Simulation summary

Calculations on NbWO4 (No. 65) with DFT (PBE) yield an a-axis length of 7.021 Å, a b-axis lattice constant of 7.085 Å, a c lattice constant of 2.794 Å, a crystallographic density D_x of 8.143 g cm⁻³, a mean nearest-neighbour distance of 2.006 Å and a minimum first-shell coordination distance d_min of W of 1.969 Å.
Calculations on CrCo4Si2 (Pnma) with DFT (PBE) yield an a-axis length of 4.884 Å, a b-axis lattice constant of 3.739 Å and a c lattice constant of 16.74 Å.
Calculations on SnSi2Ge3 (No. 156) (uniaxial [0001] strain of +1%) with DFT-LDA yield an a-axis length of 4.010 Å, a c lattice constant of 9.961 Å, a crystallographic density D_x of 4.701 g cm⁻³, a mean nearest-neighbour distance of 2.421 Å, a minimum first-shell coordination distance d_min of Ge of 2.376 Å and a longest Ge bond length in the first coordination shell of 2.631 Å.
With DFT (PBEsol), we obtain for ordered Ge0.5Si0.5O2 (No. 216) (remark: doubtful) an a-axis length of 7.684 Å.
With DFT (PBE), we obtain for ZnSiO3 (Ibam) (-1.5% biaxial strain in the (001) plane) an a-axis length of 9.328 Å, a b-axis lattice constant of 10.85 Å, a c lattice constant of 5.599 Å, a crystallographic density D_x of 3.317 g cm⁻³, a mean nearest-neighbour distance of 1.697 Å and a minimum first-shell coordination distance d_min of O of 1.629 Å. In the lab, unstrained ZnSiO3 (amorphous) shows a density of 3.86 g/cm³ (glass).
With DFT (PBEsol), we obtain for Ti2VC3 (Immm) an a-axis length of 2.990 Å, a b-axis lattice constant of 4.232 Å, a c lattice constant of 8.987 Å, a crystallographic density D_x of 5.337 g cm⁻³, a mean nearest-neighbour distance of 2.104 Å and a minimum first-shell coordination distance d_min of Ti of 2.116 Å.
With DFT (PBE), we obtain for CuPt-ordered In0.5Ga0.5Sb (No. 160) an a-axis length of 4.545 Å, a c lattice constant of 22.32 Å, a crystallographic density D_x of 5.343 g cm⁻³ and a mean nearest-neighbour distance of 2.740 Å.
With DFT (PBEsol), we obtain for SnGe2Te3 (No. 164) (+2% equibiaxial strain in (0001)) an a-axis length of 4.337 Å, a c lattice constant of 10.27 Å, a crystallographic density D_x of 6.420 g cm⁻³, a mean nearest-neighbour distance of 3.010 Å, a minimum first-shell coordination distance d_min of Sn of 3.130 Å and a longest Sn bond length in the first coordination shell of 3.130 Å.
Calculations on ordered W0.75Mo0.25S0.75Se1.25 (No. 156) (-2.4% equibiaxial strain in (0001)) with PBE+D3(BJ) yield an a-axis length of 3.152 Å, a c lattice constant of 25.30 Å, a crystallographic density D_x of 8.684 g cm⁻³, a mean nearest-neighbour distance of 2.457 Å, a minimum first-shell coordination distance d_min of S of 2.400 Å and a longest S bond length in the first coordination shell of 2.401 Å.
With DFT (PBEsol), we obtain for CdAs2O6 (cadmium metaarsenate) (No. 162) (+0.75% equibiaxial strain in (0001)) an a-axis length of 4.916 Å, a c lattice constant of 4.857 Å, a crystallographic density D_x of 5.852 g cm⁻³, a mean nearest-neighbour distance of 1.908 Å, a minimum first-shell coordination distance d_min of O of 1.857 Å and a longest O bond length in the first coordination shell of 1.857 Å. In experiments on unstrained CdAs2O6 (P-31m), a = 4.827, c = 4.866 Å (293 K, diffraction).
With DFT (PBEsol), we obtain for CaMg2As2 (No. 164) (+1.6% equibiaxial strain in (0001)) an a-axis length of 4.407 Å, a c lattice constant of 6.971 Å, a crystallographic density D_x of 3.378 g cm⁻³, a mean nearest-neighbour distance of 2.752 Å, a minimum first-shell coordination distance d_min of As of 2.673 Å and a longest As bond length in the first coordination shell of 3.069 Å. In the lab, unstrained CaMg2As2 (Al2CaSi2 type, P-3m1) shows a density of 3.4 g/cm³ (X-ray density). In the lab, unstrained CaMg2As2 (CaAl2Si2 type, trigonal, P-3m1) shows a = 4.34, c = 7.13 Å (literature diffraction).
With rev-vdW-DF2, we obtain for MgSn3O4 (No. 107) an a-axis length of 5.451 Å, a c lattice constant of 9.441 Å, a crystallographic density D_x of 5.262 g cm⁻³ and a mean nearest-neighbour distance of 2.091 Å.
Calculations on Pb2O3 (Cmcm) (+2% uniaxial strain along [100]) with DFT (PBEsol) yield an a-axis length of 3.418 Å, a b-axis lattice constant of 11.02 Å, a c lattice constant of 8.124 Å, a crystallographic density D_x of 10.03 g cm⁻³, a mean nearest-neighbour distance of 2.252 Å and a minimum first-shell coordination distance d_min of Pb of 2.206 Å. Experiment gives unstrained Pb2O3 (P21/c) a density of 10.05 g/cm³ (298 K).
Calculations on γ-CuTi-type ZrAg with DFT (PBEsol) yield an a-axis length of 3.445 Å, a c lattice constant of 6.531 Å, a crystallographic density D_x of 8.529 g cm⁻³, a mean nearest-neighbour distance of 2.877 Å and a minimum nearest-neighbour distance for Ag of 2.849 Å. As measured, it has a = 3.47 Å (TiCu type (B11)).
With DFT (PBE), we obtain for ScNi5Al7 (No. 44) an a-axis length of 4.961 Å, a b-axis lattice constant of 8.552 Å and a c lattice constant of 8.380 Å.
With DFT (PBEsol), we obtain for TiGeSi2N4O2 (P1) an a-axis length of 5.069 Å, a b-axis lattice constant of 5.491 Å, a c lattice constant of 5.508 Å, a crystallographic density D_x of 3.229 g cm⁻³, a mean nearest-neighbour distance of 1.711 Å and a minimum first-shell coordination distance d_min of Ti of 1.811 Å.
With DFT (PBEsol), we obtain for Sn5SSe2Te2 (Imm2) (+2% biaxial strain in the (100) plane) an a-axis length of 4.210 Å, a b-axis lattice constant of 6.196 Å, a c lattice constant of 21.80 Å, a crystallographic density D_x of 6.068 g cm⁻³, a mean nearest-neighbour distance of 2.932 Å and a minimum first-shell coordination distance d_min of S of 2.819 Å.
With DFT (PBE), we obtain for ordered In0.5Al0.5As0.5Sb0.5 (No. 25) (-1.5% equibiaxial strain in (100)) an a-axis length of 4.403 Å, a b-axis lattice constant of 4.311 Å, a c lattice constant of 12.13 Å, a crystallographic density D_x of 4.881 g cm⁻³, a mean nearest-neighbour distance of 2.624 Å and a minimum first-shell coordination distance d_min of As of 2.523 Å.
With PBE+U, we obtain for V2TlO5 (No. 31) an a-axis length of 3.721 Å, a b-axis lattice constant of 6.256 Å and a c lattice constant of 11.34 Å.
Calculations on ErFe4Al8 (No. 139) with DFT (PBE) yield an a-axis length of 8.677 Å and a c lattice constant of 5.016 Å. In the lab, it shows a = 8.73, c = 5.04 Å (ThMn12 type, X-ray diffraction).
With DFT (PBEsol), we obtain for 4H-BaRuO3 (P63/mmc) an a-axis length of 5.703 Å, a c lattice constant of 9.455 Å, a crystallographic density D_x of 7.143 g cm⁻³, a mean nearest-neighbour distance of 2.159 Å, a minimum first-shell coordination distance d_min of O of 1.982 Å and a longest O bond length in the first coordination shell of 1.991 Å. As measured, it has a = 5.729, c = 9.5 Å (4-layer polytype, single crystal, single-crystal X-ray diffraction).
Calculations on Li2PbPBi (No. 99) with DFT (PBEsol) (remark: doubtful) yield an a-axis length of 3.728 Å, a c lattice constant of 8.553 Å and an avg. NN distance at the Bi site (5 neighbors) of 3.069 Å.
Calculations on epsilon-FeSi (P213) (at 12 GPa) with DFT (PBE) yield an a-axis length of 4.376 Å, a crystallographic density D_x of 6.652 g cm⁻³, a mean nearest-neighbour distance of 2.249 Å, a minimum first-shell coordination distance d_min of Fe of 2.249 Å, a longest Fe bond length in the first coordination shell of 2.685 Å and a dilatation ΔV/V of -4.750 %. In experiments on FeSi (P213) at ambient pressure, the density is 6.1 g/cm³. In experiments on FeSi (cubic B20, P213) at ambient pressure, a = 4.484 Å (300 K, powder x-ray diffraction).
With DFT (PBEsol), we obtain for a nanosheet of InSe (indium monoselenide) an a-axis length of 3.984 Å, a mean nearest-neighbour distance of 2.636 Å and a height difference Δz between the highest and lowest atoms of 5.341 Å.